Computed values

Calculations on the (100) surface of stishovite (SiO2) in P42/mnm (14.7 Å film) with DFT-LDA yield a calculated bandgap of 4.51 eV. Measurements on bulk SiO2 (P42/mnm) find an optical gap of 8.75 eV (single crystal, 290 K, optical absorption threshold).